First-principles data

According to DFT-HSE06, Rb₂SiF₆ (space group #225) has a calculated smallest valence-to-conduction band separation at the same k-point of 9.80 eV. At the DFT-HSE06 level, InSb₂S₄I (space group #12) shows a calculated smallest valence-to-conduction band separation at the same k-point of 1.54 eV. According to DFT-HSE06, LuSeF (space group #129) has a calculated smallest valence-to-conduction band separation at the same k-point of 1.96 eV. At the DFT-HSE06 level, Li2(BH4)Br (space group Pna21) shows a calculated smallest valence-to-conduction band separation at the same k-point of 7.27 eV. According to DFT-HSE06, LiBiS₂ (space group #166) has a calculated smallest valence-to-conduction band separation at the same k-point of 1.99 eV. At the DFT-HSE06 level, Na₃TlF₆ (space group #14) shows a calculated smallest valence-to-conduction band separation at the same k-point of 5.56 eV. At the DFT-HSE06 level, Tl₂CdSiTe₄ (space group #121) shows a calculated smallest valence-to-conduction band separation at the same k-point of 1.06 eV. At the DFT-HSE06 level, LiSi₅S (space group #164) shows a calculated smallest valence-to-conduction band separation at the same k-point of 2.04 eV. At the vdW-DF-cx level, Ge₅Te₄I₂ (space group #164) shows a calculated smallest valence-to-conduction band separation at the same k-point of 0.55 eV. At the r2SCANh level, LaInH₆ (space group #148) shows a calculated smallest valence-to-conduction band separation at the same k-point of 3.46 eV and a theoretical density of 5.09 g/cm3. At the DFT-HSE06 level, PbI2 (space group Pnma) shows a calculated smallest valence-to-conduction band separation at the same k-point of 3.12 eV. Experiment gives PbI2 (P-3m1) a band gap of 2.55 eV. According to DFT-HSE06, Sr3ZnSb2O9 (space group P-3m1) has a calculated smallest valence-to-conduction band separation at the same k-point of 2.67 eV. According to DFT-HSE06, NaCu₂TaSe₄ (space group #111) has a calculated smallest valence-to-conduction band separation at the same k-point of 2.67 eV. At the DFT-HSE06 level, Mn₂ZnAs₂ (space group #137) shows a calculated smallest valence-to-conduction band separation at the same k-point of 1.50 eV. At the DFT-HSE06 level, Hg₃Se₂Cl₂ (space group #199) shows a calculated smallest valence-to-conduction band separation at the same k-point of 2.94 eV. When it is measured, the band gap is 3.2 eV. According to DFT-HSE06, RaHfS₃ (space group #62) has a calculated smallest valence-to-conduction band separation at the same k-point of 1.81 eV. At the DFT (LDA) level, BaCaZr₂O₆ (space group #146) shows a calculated smallest valence-to-conduction band separation at the same k-point of 3.99 eV. At the DFT-HSE06 level, NaCl-type LiI shows a calculated smallest valence-to-conduction band separation at the same k-point of 5.40 eV. Measurements on it find a band gap of 5.9 eV. According to DFT-r2SCAN, PbGaI₅ (space group #85) has a calculated smallest valence-to-conduction band separation at the same k-point of 2.29 eV. At the DFT-r2SCAN level, Ba₃Ge₂O₄Te₃ (space group #160) shows a calculated smallest valence-to-conduction band separation at the same k-point of 1.86 eV. As measured, it has a band gap of 2.08 eV (trigonal). At the DFT-r2SCAN level, KPbBiF8 (space group I-4) shows a calculated smallest valence-to-conduction band separation at the same k-point of 2.80 eV. At the DFT-HSE06 level, HfSeS (space group P3m1) shows a calculated smallest valence-to-conduction band separation at the same k-point of 2.42 eV. According to HSE06+D3, LiBa(CO₃)F (space group #188) has a calculated smallest valence-to-conduction band separation at the same k-point of 6.30 eV, a theoretical density of 4.17 g/cm3 and an energy relative to the most stable decomposition products of 48 meV per atom. At the DFT-HSE06 level, LiMgSCl (space group #31) shows a calculated smallest valence-to-conduction band separation at the same k-point of 4.96 eV. At the DFT-HSE06 level, Si₂H(OH) (space group #8) shows a calculated smallest valence-to-conduction band separation at the same k-point of 2.01 eV. At the DFT-HSE06 level, CuAl2SbSe2 (space group Cmc21) shows a calculated smallest valence-to-conduction band separation at the same k-point of 1.25 eV. At the DFT-r2SCAN level, TiPN₃ (space group #7) shows a calculated smallest valence-to-conduction band separation at the same k-point of 2.58 eV. According to DFT-HSE06, InHfTaN₄ (space group #46) has a calculated smallest valence-to-conduction band separation at the same k-point of 1.77 eV. At the DFT-HSE06 level, BiScO2S (space group P3m1) shows a calculated smallest valence-to-conduction band separation at the same k-point of 3.51 eV. According to vdW-DF-cx, β-GaSe has a calculated smallest valence-to-conduction band separation at the same k-point of 0.85 eV. Measurements on it find a smallest direct gap of 1.97 eV (powder, diffuse reflectance). According to r2SCAN+rVV10, CsZnPS₄ (space group #82) has a calculated smallest valence-to-conduction band separation at the same k-point of 3.38 eV. According to DFT-HSE06, CaSi(BO3)2 (space group R-3) has a calculated smallest valence-to-conduction band separation at the same k-point of 8.02 eV, a theoretical density of 3.27 g/cm3 and an energy relative to the most stable decomposition products of 82 meV per atom.